DFT results

We ran r²SCAN on Ba₄GeS₅ (I4, #79) and found that its mean atomic volume is 31.3 Å³ per atom.
Measurements on unstrained CuInS2 (I-42d) find a volume of 21.22 Å³/atom (diffraction). When chalcopyrite copper indium sulfide ((001)-plane biaxial strain: +1%) is calculated with HSE06, the mean atomic volume is 21.7 Å³ per atom.